DFT results

Experimentally, La3CuGeSe7 (P63) has a band gap of 2.0 eV (hexagonal, approximate value). According to HSEsol, La₃CuGeSe₇ (P6₃) has a calculated least direct gap of 2.22 eV.
When YN (Fm-3m) is measured, the formation enthalpy is -299.2 kJ/mol (cubic, 298 K). According to PBE0, rock-salt YN (Fm-3m) has a formation energy of -1.82 eV/atom.
At the PBE+U level, spinel CuV₂S₄ shows a spin moment of Cu of 0.18 μB and a spin moment of V of 1.70 μB.
As measured, SnO2 (P42/mnm) has a band gap of 3.8 eV (rutile, powder, UV-vis-NIR diffuse reflectance). At the QSGW with the vertex level, rutile SnO₂ (on the r2SCAN structure) shows a calculated band gap of 4.08 eV.
Experiment gives CaI2 (P-3m1) a formation enthalpy of -535 kJ/mol (298 K). At the optB88-vdW level, CaI₂ (P3̄m1) shows a formation energy of -1.72 eV/atom.
When Pb3Bi2S6 (Cmcm) is measured, the volume is 25.89 Å³/atom (diffraction). At the RPBE level, Pb3Bi2S6 (Cmcm) (remark: it relaxed far from the starting structure) shows a volume of 28.1 Å³/atom.
Measurements on Ag5SbS4 (Cmc21) find a = 7.873, b = 12.467, c = 8.583 Å (diffraction, on the paper's own axes). According to r2SCANh, Ag₅SbS₄ (Cmc2₁) has a lattice constant a of 7.790 Å, a lattice constant b of 12.431 Å and a lattice constant c of 8.808 Å.
At the r2SCAN0 level, Gd(NO3)(OH)2 (P21) shows a calculated least direct gap of 6.95 eV.
When LaV2Al20 (Fd-3m) is measured, the volume is 16.99 Å³/atom (diffraction). At the BEEF-vdW level, LaV₂Al₂₀ (Fd3̄m) shows a volume of 16.8 Å³/atom.
At the PBE+D3 level, Ba₂V₂Te₂O₁₁ (P2₁/m) shows a formation energy of -2.20 eV/atom.
At the vdW-DF2 level, K₃GdF₆ (P2₁/c) shows a volume of 19.8 Å³/atom.
In experiments on Cs2Cd3Te4 (Ibam), the band gap is 2.45 eV (single crystal, direct, undoped). According to r2SCAN0, Cs2Cd3Te4 (Ibam) (on the r2SCAN+rVV10 structure) has a calculated least direct gap of 3.44 eV.
At the BEEF-vdW level, BaIrO3 (Pm-3m) shows a spin moment of Ir of 0.00 μB.
As measured, YIr2 (Fd-3m) has a = 7.518 Å (C15). According to PBE, cubic Laves phase YIr₂ has a lattice constant a of 7.580 Å.
When NiFe2O4 (inverse spinel, Fd-3m) is measured, the saturation moment per atom is 0.343 μB (0 K). According to r2SCAN+U, inverse spinel NiFe₂O₄ (Imma) has a magnetic moment of 0.29 μB/atom.
In the lab, GdScO3 (Pnma) shows a refractive index of 2.17 (film, ellipsometry at 400 nm). At the HSE06 level, GdScO3 (Pnma) (on the r2SCAN+D4 structure) (remark: on the structure from r²SCAN+D4, of the electrons alone, at long wavelengths) shows a refractive index of 2.05 and a birefringence of 0.0491.
Experiment gives TiBr2 (P-3m1) a formation enthalpy of -402 kJ/mol (298.15 K). At the PBEsol level, TiBr2 (P-3m1) (remark: it relaxed far from the starting structure) shows a formation energy of -1.10 eV/atom.
Experimentally, PbS (Fm-3m) has a highest zone-centre phonon of 65 cm⁻¹ (at 300 K). At the OFR2 level, galena (PbS) (Fm3̄m) (remark: without LO-TO splitting) shows a highest zone-center phonon of 66 cm-1.
According to BEEF-vdW, ErCl₃ (C2/m) has a volume of 31.9 Å³/atom.
In experiments on Ag2WO4 (phase not stated), the formation enthalpy is -221.2 kcal/mol (298 K). At the rev-vdW-DF2 level, γ-Ag₂WO₄ (Fd3̄m) shows a formation energy of -1.31 eV/atom.
Experiment gives ZnSc2S4 (Fd-3m) an optical gap of 2.1 eV (spinel, optical absorption). According to B3LYP, spinel ZnSc₂S₄ (on the r2SCAN structure) has a calculated band gap of 1.94 eV.
As measured, SiI4 (Pa-3) has a formation enthalpy of -199 kJ/mol, or -0.412 eV/atom (298 K). At the r2SCAN+rVV10, corrected for spin-orbit coupling level, SiI4 (Pa-3) shows a formation energy of -0.39 eV/atom.
In experiments on SnCl2 (Pnma), the band gap is 3.9 eV. At the r2SCAN0 level, cotunnite-type SnCl₂ (Pnma) (on the r2SCAN+rVV10 structure) shows a calculated band gap of 4.85 eV.
According to B3LYP, K2Cd(CN)4 (Fd-3m) has a calculated least direct gap of 8.15 eV.
At the LDA level, CeWO₄Cl (Pc) shows a formation energy of -2.83 eV/atom.
In experiments on Fe2P (P-62m), the bulk modulus is 165 GPa (powder). At the optB88-vdW level, hexagonal Fe₂P shows a bulk modulus of 212 GPa.
According to HSE06+D3, PbVO₂(SeO₃)F (Pbca) has a formation energy of -1.71 eV/atom.
At the AM05 level, Tl₂CeP₂S₇ (P2₁/c) (remark: it relaxed far from the starting structure) shows a spin moment of Ce of 0.92 μB.
Experimentally, TbB4 (P4/mbm) has a bulk modulus of 176.1 GPa (powder, 295 K, diamond-cell XRD to 10 GPa). At the vdW-DF3-opt2 level, TbB₄ (P4/mbm) shows a bulk modulus of 186 GPa.
Experiment gives SrCl2 (Fm-3m) a bulk modulus of 34.3 GPa. At the BLYP level, fluorite-type SrCl₂ shows a bulk modulus of 31 GPa.
At the revPBE+D3 level, MgIn2S4 (Imma) shows a lattice constant a of 7.614 Å, a lattice constant b of 7.518 Å and a lattice constant c of 10.659 Å.
Experimentally, CsAg5Te3 (P42/mnm) has a volume of 27.51 Å³/atom (diffraction). At the BLYP level, CsAg5Te3 (P42/mnm) (remark: it relaxed far from the starting structure) shows a volume of 33.0 Å³/atom.